Computed values

WGeSi in Fmm2, (010) surface, 20.9 Å film | PBE | surface energy 1.90 J/m^2
CdCu2La2(100) surface in Cmmm, orthorhombic, slab thickness = 6.5 Å | PBE | average nearest-neighbor distance 2.800 Å | vertical distance between the film's topmost and bottommost nuclei 4.236 Å | shortest interatomic contact 2.600 Å
Pd2GeSi in Pm, monoclinic | PBEsol | cell volume per atom 15.2 A^3/atom
MoWO6 in P4mm, tetragonal, neutral O-site vacancy (next to 1 Mo), cell size N_atoms = 32 | HSE06 (remark: doubtful) | net μ_spin per cell 0.500 μ_B | largest on-site spin moment 0.100 μ_B
fluorite-type CoSi2 in Fm-3m, neutral Si vacancy, 48-atom cell, Si-rich | SevenNet-l3i5 (machine-learned potential) | defect formation enthalpy ΔHf 1.86 eV
ZrSnSSe3 in Cm | LDA | cell volume per atom 23.9 A^3/atom
Nb2AlC MAX phase in P63/mmc, (10-10) surface, 5.4 Å film | r2SCAN | electron work function 4.35 eV
Bi2Te3-type diindium tritelluride | PBE (remark: doubtful: it includes the strain energy of another functional's geometry) | ΔHf -0.24 eV atom⁻¹ [experiment: In2Te3 (F-43m): formation enthalpy = -47.4 kcal/mol (298 K, combustion calorimetry)]
ZrPbBr6 in P312, trigonal, two-dimensional (2D) nanosheet, 1 monolayer | HSE06@PBE | ionization potential (IP) 7.53 eV
titanium monosilicide, (001) slab, ~10 Å thick, outermost Si replaced by Al | LDA | density of states within about 0.2 eV of the Fermi energy 0.925 states/eV per atom | degree of spin polarisation around EF -3.86 % | largest on-site spin moment 0.249 μ_B
W3MoSe6Te2, two-dimensional (2D) nanosheet | PBE (remark: doubtful) | conduction band minimum below the vacuum level 3.51 eV
TiGeSi(010) surface in Fdd2, orthorhombic, slab thickness = 8.6 Å | PBEsol | average nearest-neighbor distance 2.571 Å | vertical distance between the film's topmost and bottommost nuclei 6.733 Å | shortest interatomic contact 2.541 Å
Ti2InN3 in P-3m1, (10-10) surface, 8.0 Å film | PBEsol | average nearest-neighbor distance 1.933 Å | vertical distance between the film's topmost and bottommost nuclei 7.503 Å | shortest interatomic contact 1.794 Å
wurtzite indium(III) phosphide(10-10) surface in P63mc, hexagonal, slab thickness = 14.4 Å | r2SCAN | ionization potential (IP) 5.35 eV [experiment: InP (F-43m): ionisation energy = 5.7 eV (photoemission threshold)]
WMoTe4 in P-6m2, neutral Te interstitial, under -1.5% of biaxial strain in the (0001) plane, 24-atom cell | rev-vdW-DF2 | max. displacement of host atoms 0.434 Å
Rb2PdC2 in P-3m1, (11-20) surface, 5.5 Å film | PET-OMat-S (machine-learned potential) | surface energy 0.18 J/m^2
B2 caesium chloride | PBEsol | G_Hill 10.85 GPa | modulus of elasticity (Hill average) 27.25 GPa | C11 37.63 GPa | C12 9.02 GPa | C44 9.01 GPa | Poisson's ratio (Voigt–Reuss–Hill average) 0.255 [experiment: shear modulus = 10.14 GPa (CsCl type, 286 K, Hill average from single-crystal constants, ultrasonic pulse), Young's modulus = 25.17 GPa (CsCl structure, polycrystal, 298 K, Voigt-Reuss-Hill average of single-crystal constants, from single-crystal elastic constants), C11 = 36.44 GPa (single crystal, 298 K), C12 = 9.2 GPa (cesium chloride), C44 = 8.2 GPa (CsCl structure, 298 K, adiabatic), Poisson's ratio = 0.27 (cubic, 293 K, polycrystal average from single-crystal data)]
ZrHf2S5Te in Cm, monoclinic | PBE+D3(BJ) | ΔHf -1.54 eV atom⁻¹
CoRh(100) surface in C2/m, monoclinic, slab thickness = 16.6 Å | MACE-MPA-0 (machine-learned potential) | surface energy 2.00 J/m^2
α-stannous oxide in P4/nmm, tetragonal, two-dimensional (2D) nanosheet, 3L | rVV10 | theoretical electronic band gap 0.50 eV [experiment: SnO (P4/nmm): optical gap = 4.2 eV (nanostructure, 1 layer, electron energy-loss onset)]
Ti2CO(10-10) surface in R-3m, rhombohedral, slab thickness = 5.2 Å | PBE | density of states within about 0.2 eV of the Fermi energy 0.590 states/eV per atom
lanthanum yttriate in P2/m, monoclinic, neutral native Y interstitial, cell size N_atoms = 30 | r2SCAN (remark: doubtful: the moment doesn't fit the electron count, so bands are partly filled on this k-mesh) | theoretical largest Eg near the Fermi energy 3.408 eV | theoretical E_LUMO − E_HOMO 0.000 eV
Pb2SnS2Se in P3m1 | LDA (remark: doubtful: the gap is so narrow that the bands may be crossed or inverted) | theoretical lowest direct bandgap 0.018 eV
cubic tin monotelluride, neutral Li interstitial, supercell of 32 atoms, under tin-rich conditions | PET-MAD-S 1.6 (machine-learned potential) | defect formation enthalpy ΔHf -0.85 eV
Ti4CN3 in C2/m, (010) surface, 7.5 Å film | PBEsol | electron work function 3.38 eV
NiAs-type nickel bismuthide(11-20) surface, slab thickness = 6.2 Å | PBE | electron work function 4.13 eV
1T-TaS2 in P-3m1, Br substituting for S, 1 in 18 | LDA | density of states within about 0.4 eV of the Fermi energy 0.361 states/eV per atom
Zn3MgS3Se(11-20) surface in R3m, rhombohedral, slab thickness = 3.9 Å | PBE | average nearest-neighbor distance 2.300 Å | vertical distance between the film's topmost and bottommost nuclei 2.440 Å | shortest interatomic contact 2.264 Å
BiSnSbTe4 in R3m, rhombohedral | optB88-vdW | mh* (harmonic average over directions) 0.106 m0 | G_Hill 19.59 GPa | modulus of elasticity (Hill average) 48.61 GPa | C11 66.52 GPa | C12 16.97 GPa
Mg2ZnSi2 in P2/c, (001) surface, 13.3 Å film | PBE (remark: doubtful: it includes the strain energy of another functional's geometry) | surface energy 0.79 J/m^2
PbZrSeS2 in Pm | SevenNet-l3i5 (machine-learned potential) (remark: doubtful: it includes the strain energy of another functional's geometry) | ΔHf -0.98 eV atom⁻¹
YNaAsBr in R3m, rhombohedral | r2SCAN+rVV10 (remark: doubtful: it includes the strain energy of another functional's geometry) | ΔHf -1.60 eV atom⁻¹